{"compound": "magnesium manganese vanadium oxide (MgMnV₂O₈)", "space_group": "C2/m, no. 12", "method": "r2SCAN+U", "bulk elastic modulus [GPa]": 90}
{"compound": "Rb6Li2Cu4Te3S3", "space_group": "Amm2", "system": "(100) surface", "method": "r2SCAN", "remark": "perhaps lowered by a distortion", "surface formation energy [J m-2]": 0.25}
{"compound": "cobalt manganese oxide (Co₃Mn₄O₁₄)", "space_group": "R3, no. 146", "method": "r2SCAN+U+rVV10", "shear modulus [GPa]": 49, "Young's modulus E [GPa]": 123}
{"compound": "C14 Laves phase Au₂K", "space_group": "P6₃/mmc, no. 194", "system": "(0001) face", "method": "r2SCAN", "vacuum work function [eV]": 2.73}
{"compound": "Li8Ba3Sr3Si4N12", "space_group": "P2", "method": "an estimate of Ce³⁺'s light (PBEsol ΔSCF and a learned potential's force constants)", "estimated ΔE_Stokes(Ce³⁺) [eV]": 0.27, "est. emission FWHM per band (Ce³⁺ doublet, 300 K) [meV]": 215}
{"compound": "titanium tin oxide (Ti₄Sn₂O₉)", "space_group": "C2, no. 5", "method": "r2SCAN", "ρ [g/cc]": 4.41, "cohesive energy [eV per atom]": 6.13}
{"compound": "magnesium zinc gallium selenide (Mg₅Zn₂₁Ga₂Se₂₈)", "space_group": "Cm, no. 8", "method": "r2SCANh", "volume [Å3/atom]": 23.6}
{"compound": "La2WN3", "space_group": "Immm", "method": "r2SCAN", "ρ [g/cc]": 8.71, "ΔE vs. competing phases [meV atom⁻¹]": 57, "DOS(E_F) [per eV per atom]": 0.38}
{"compound": "lithium iron oxide (Li₂Fe₂O₃)", "space_group": "C2, no. 5", "method": "r2SCAN+U+rVV10", "magnetic moment per atom [μ_B/atom]": 0.00}
{"compound": "FeTiTe", "space_group": "F-43m", "system": "compare: mixture", "method": "BEEF-vdW", "E_f (BEEF-vdW) [eV per atom]": -0.412, "σ(ΔE_f) over the BEEF-vdW ensemble [eV per atom]": 0.163, "spread of ΔE = E − E(competing-phase mixture) [meV atom⁻¹]": 80, "ensemble probability of stability against decomposition into its competing phases [%]": 29}
{"compound": "lithium thallium barium telluride (LiTlBa₂Te₃)", "space_group": "Cmce, no. 64", "system": "(110) face", "method": "r2SCAN+rVV10", "surface formation energy [J m-2]": 0.39}
{"compound": "T2-Al₂C₂Mg", "space_group": "P3̄m1, no. 164", "system": "(0001) face", "method": "r2SCAN+rVV10", "surface formation energy [J m-2]": 1.53}
{"compound": "Cu₃PSSe₃", "space_group": "Pmn2₁, no. 31", "method": "HSEsol", "computed band gap [eV]": 1.55}
{"compound": "zinc molybdenum nitride (Zn₃MoN₄)", "space_group": "I4̄2m, no. 121", "method": "HSE06", "computed lowest direct bandgap [eV]": 3.03, "computed E_g (with SOC) [eV]": 2.88, "ρ [g/cc]": 5.95, "ΔE vs. competing phases [meV atom⁻¹]": 16}
{"compound": "cesium iridium phosphide (CsIr₂P₂)", "space_group": "I4/mmm, no. 139", "method": "r2SCAN+rVV10", "shear modulus [GPa]": 51, "Young's modulus E [GPa]": 125}
{"compound": "Cd2Zn4(NH2)3F9", "space_group": "P21", "method": "HSE06", "computed band gap [eV]": 4.61}
{"compound": "NO₅TaTi₂", "space_group": "I4₁md, no. 109", "method": "HSE06", "E_form [eV per atom]": -2.77}
{"compound": "Fe₃Ir₃Mn₂Pb₂Ti₈", "space_group": "I4/mmm, no. 139", "system": "(001) face", "method": "r2SCAN", "remark": "on (001), next to Mn", "r²SCAN barrier height E_b for dissociative chemisorption of gaseous H₂ [eV]": 0.91, "energy of the H₂ dissociation transition state with the r2SCAN functional [eV]": 0.91}
{"compound": "zinc tantalum telluride (ZnTa₃Te₆)", "space_group": "P6₃22, no. 182", "method": "r2SCAN", "E_form [eV per atom]": -0.32}
{"compound": "silver tin bromide (Ag₂SnBr₄)", "space_group": "I4/mmm, no. 139", "method": "r2SCAN+rVV10", "computed band gap [eV]": 0.82}
{"compound": "cubic MgO₂", "method": "the study of doping limits (r2SCAN, against HSE06's band edges)", "lowest Fermi level attainable by p-type doping, referenced to the VBM [eV]": -0.49}
{"compound": "silver tin fluoride (AgSnF₆)", "space_group": "P1̄, no. 2", "system": "(110) face", "method": "r2SCAN", "surface formation energy [J m-2]": 0.19}
{"compound": "NaTaS2", "space_group": "P63/mmc", "system": "(0001) surface, another cut", "method": "r2SCAN", "remark": "may be polar", "surface formation energy [J m-2]": 1.07}
{"compound": "potassium niobium oxide (KNb₁₃O₃₃)", "space_group": "P1, no. 1", "method": "HSE06", "computed lowest direct bandgap [eV]": 3.61}